Calculated properties

crystal	space group	system	functional	result	observed
RuMnO4	Pmmm	-1% biaxial strain in the (001) plane	GGA-PBEsol	lattice constant a 2.945 Å; b 6.200 Å; c-axis length 6.312 Å; mass density 6.340 g/cm^3; mean NN distance 1.890 Å; shortest Ru nearest-neighbour distance 1.902 Å	-
ordered In0.2Ga0.8As	I-4m2, tetragonal	-1% (110) biaxial strain	GGA-PBEsol	lattice constant a 4.059 Å; c-axis length 28.50 Å; mass density 5.433 g/cm^3; mean NN distance 2.466 Å; shortest In nearest-neighbour distance 2.590 Å; largest In–ligand distance in the first coordination shell 2.590 Å	-
cadmium tin diphosphide (CdSnP2)	R3m, rhombohedral	ε_[0001] = +0.75%, uniaxial	GGA-PBEsol	lattice constant a 4.160 Å; c-axis length 20.36 Å; mass density 4.785 g/cm^3; mean NN distance 2.503 Å; shortest Cd nearest-neighbour distance 2.487 Å; largest Cd–ligand distance in the first coordination shell 2.638 Å	unstrained CdSnP2 (chalcopyrite, I-42d): density 4.85 g/cm³ (298 K, X-ray)
wurtzite beryllium telluride	-	ε_[11-20] = +1.5%, uniaxial	GGA-PBEsol	lattice constant a 3.955 Å; c-axis length 6.516 Å; mass density 5.091 g/cm^3; mean NN distance 2.428 Å; shortest Te nearest-neighbour distance 2.428 Å; largest Te–ligand distance in the first coordination shell 2.441 Å	unstrained BeTe (F-43m): density 5.09 g/cm³
ordered Al0.75Ga0.25P	P-43m, cubic	+1.6% (111) biaxial strain	GGA-PBE	lattice constant a 5.550 Å; mass density 2.668 g/cm^3; mean NN distance 2.386 Å; shortest P nearest-neighbour distance 2.383 Å; largest P–ligand distance in the first coordination shell 2.417 Å; out-of-plane strain ε⊥ for the (111) orientation -0.761 %	-
Ga1 Li1 O4 Si1	C2/m, monoclinic	at 12 GPa	GGA-PBEsol	lattice constant a 9.646 Å; b 5.462 Å; c-axis length 4.665 Å; mass density 4.561 g/cm^3; mean NN distance 1.714 Å; shortest O nearest-neighbour distance 1.598 Å	-
tetragonal BiOCl	P4/nmm	at 2 GPa	PBE+D3(BJ)	lattice constant a 3.884 Å; c-axis length 7.171 Å; mass density 7.994 g/cm^3; mean NN distance 2.559 Å; shortest O nearest-neighbour distance 2.319 Å; largest O–ligand distance in the first coordination shell 2.319 Å	BiOCl (bismoclite, P4/nmm) at ambient pressure: a = 3.9, c = 7.38 Å (X-ray diffraction), density 7.72 g/cm³
1T'-tantalum(IV) telluride	C2/m, monoclinic	-1.5% (001) biaxial strain	r²SCAN+D3(BJ)	lattice constant a 14.58 Å; b 3.607 Å; c-axis length 9.493 Å; mass density 9.320 g/cm^3; mean NN distance 2.729 Å; shortest Ta nearest-neighbour distance 2.661 Å	TaTe2 (C2/m): a = 14.76, b = 3.63, c = 9.32 Å (X-ray diffraction at room temperature, on the paper's own axes); unstrained TaTe2 (monoclinic, C2/m): density 9.4 g/cm³ (298 K)
Al4 Ga1 In1 N6	Cm, monoclinic	-	GGA-PBEsol	lattice constant a 11.71 Å; b 3.185 Å; c-axis length 7.563 Å; mass density 4.587 g/cm^3; mean NN distance 1.914 Å; conventional unit cell angle β 104.9 °	-
F1 Ta1 V1	Cm, monoclinic	+1% (001) biaxial strain	LDA	lattice constant a 4.417 Å; b 3.089 Å; c-axis length 5.784 Å; mass density 10.62 g/cm^3; mean NN distance 2.111 Å; shortest V nearest-neighbour distance 2.029 Å	-
Pt1 Ru1	P-6m2, hexagonal	-	r²SCAN	lattice constant a 2.760 Å; c-axis length 4.391 Å; mass density 16.98 g/cm^3; mean NN distance 2.712 Å; shortest Pt nearest-neighbour distance 2.712 Å; largest Pt–ligand distance in the first coordination shell 2.760 Å	-
chalcopyrite In0.5Ga0.5P	I-42d, tetragonal	+1.5% (001) biaxial strain	GGA-PBEsol	lattice constant a 5.752 Å; c-axis length 11.07 Å; mass density 4.471 g/cm^3; mean NN distance 2.418 Å; shortest Ga nearest-neighbour distance 2.374 Å; largest Ga–ligand distance in the first coordination shell 2.374 Å	-
C2 Cr2 Pd1	Immm, orthorhombic	-	GGA-PBE	lattice constant a 2.749 Å; b 7.543 Å; c-axis length 9.904 Å	-
WMoSTe3	P3m1	-1% uniaxial strain along [11-20]	rev-vdW-DF2	lattice constant a 3.432 Å; c-axis length 13.70 Å; mass density 8.308 g/cm^3; mean NN distance 2.628 Å; shortest S nearest-neighbour distance 2.455 Å; largest S–ligand distance in the first coordination shell 2.463 Å	-
Cs3RbCl4	Cmmm	-	GGA-PBE	lattice constant a 8.319 Å; b 16.63 Å; c-axis length 4.156 Å; mass density 3.615 g/cm^3; mean NN distance 3.565 Å; shortest Rb nearest-neighbour distance 3.546 Å	-
ordered MoS0.5Se1.5	P-3m1, trigonal	-	PBE+D3(BJ)	lattice constant a 3.244 Å; c-axis length 25.15 Å; mass density 6.679 g/cm^3; mean NN distance 2.486 Å	-
As1 Ta1 Te4	Cmmm, orthorhombic	at 0.5 GPa	GGA-PBE	lattice constant a 9.620 Å; b 9.742 Å; c-axis length 3.960 Å; mass density 6.858 g/cm^3; mean NN distance 2.783 Å; shortest As nearest-neighbour distance 2.842 Å	-
Al2 Cl2 Cu2 P1 Sb1	C2, monoclinic	+0.8% (100) biaxial strain	GGA-PBE	lattice constant a 12.37 Å; b 5.811 Å; c-axis length 6.533 Å; mass density 3.212 g/cm^3; mean NN distance 2.299 Å; shortest Cu nearest-neighbour distance 2.198 Å	-
ordered ZnSe0.8Te0.2	I-4m2, tetragonal	-	GGA-PBE	lattice constant a 4.127 Å; c-axis length 29.04 Å; mass density 5.172 g/cm^3; mean NN distance 2.511 Å	-
ordered In0.75Ga0.25Se	P3m1, trigonal	ε_[1-100] = +1%, uniaxial	PBE+D3(BJ)	lattice constant a 3.991 Å; c-axis length 16.56 Å; mass density 5.343 g/cm^3; mean NN distance 2.618 Å; shortest Ga nearest-neighbour distance 2.540 Å; largest Ga–ligand distance in the first coordination shell 2.628 Å	-
ordered GeS0.2Te0.8	Cm, monoclinic	+2.4% (001) biaxial strain	r²SCAN	lattice constant a 7.928 Å; b 4.220 Å; c-axis length 16.50 Å; mass density 5.482 g/cm^3; mean NN distance 2.687 Å; shortest Te nearest-neighbour distance 2.776 Å	-
ordered CdS0.75Se0.25	Cm, monoclinic	at 6 GPa	GGA-PBE	lattice constant a 15.19 Å; b 4.114 Å; c-axis length 7.115 Å; mass density 5.279 g/cm^3; mean NN distance 2.503 Å; shortest Se nearest-neighbour distance 2.577 Å	-
Ca1 La1 O6 Ti2	Fm-3m, cubic	at 4.5 GPa	GGA-PBE	lattice constant a 7.789 Å; mass density 5.212 g/cm^3; mean NN distance 2.108 Å; shortest O nearest-neighbour distance 1.947 Å; largest O–ligand distance in the first coordination shell 1.947 Å; volumetric strain -2.341 %	-
Ba2 Cu1 S3	P-6, hexagonal	at 3 GPa	GGA-PBE	lattice constant a 7.125 Å; c-axis length 4.444 Å; mass density 3.692 g/cm^3; mean NN distance 2.451 Å; shortest Ba nearest-neighbour distance 2.929 Å; largest Ba–ligand distance in the first coordination shell 3.077 Å	-
ScInGa2O6	P-3m1	-	r²SCAN	lattice constant a 3.305 Å; c-axis length 11.89 Å; mass density 5.835 g/cm^3; mean NN distance 1.977 Å	-
tellurium-I	-	ε_[11-20] = +0.8%, uniaxial	GGA-PBEsol	lattice constant a 4.299 Å; c-axis length 5.937 Å; mass density 6.657 g/cm^3; mean NN distance 2.902 Å; shortest Te nearest-neighbour distance 2.902 Å; largest Te–ligand distance in the first coordination shell 2.904 Å	unstrained Te (hex, P3121): a = 4.45 Å; unstrained Te (hexagonal-rhombohedral, P3121): density 6.24 g/cm³ (293 K)
Hf1 Ni1 Ru2 Si4	Pm, monoclinic	ε_[001] = +1%, uniaxial	r²SCAN	lattice constant a 5.990 Å; b 3.068 Å; c-axis length 6.250 Å; mass density 7.979 g/cm^3; mean NN distance 2.358 Å; shortest Ru nearest-neighbour distance 2.436 Å	-
cubic perovskite KMnF3	Pm-3m	-	GGA-PBEsol	lattice constant a 4.182 Å; mass density 3.428 g/cm^3; mean NN distance 2.264 Å; shortest K nearest-neighbour distance 2.957 Å; largest K–ligand distance in the first coordination shell 2.957 Å	a = 4.185 Å (190 K, diffraction), density 3.42 g/cm³ (perovskite)
ordered Hf0.75Zr0.25O2	Cmmm, orthorhombic	at 7.5 GPa	r²SCAN	lattice constant a 7.077 Å; b 10.01 Å; c-axis length 3.539 Å; mass density 9.999 g/cm^3; mean NN distance 2.162 Å; shortest Zr nearest-neighbour distance 2.176 Å	-
B6 Co15 Dy5 Mn4	P6/mmm, hexagonal	-	GGA-PBE	lattice constant a 5.065 Å; c-axis length 16.48 Å	-
Cu1 Li3 O3	P42/mnm, tetragonal	+3% (001) biaxial strain	GGA-PBE	lattice constant a 9.034 Å; c-axis length 3.521 Å; mass density 3.060 g/cm^3; mean NN distance 1.903 Å; shortest Cu nearest-neighbour distance 1.857 Å; largest Cu–ligand distance in the first coordination shell 1.906 Å	unstrained Cu1 Li3 O3 (Li3AuO3 type, P42/mnm): a = 8.71, c = 3.58 Å (powder, X-ray diffraction), density 3.17 g/cm³ (powder)
C3 Ge2 Nb1 Si4	P3m1, trigonal	at 3 GPa	GGA-PBEsol	lattice constant a 3.005 Å; c-axis length 17.10 Å; mass density 4.800 g/cm^3; mean NN distance 2.064 Å; shortest C nearest-neighbour distance 1.833 Å; largest C–ligand distance in the first coordination shell 1.915 Å	-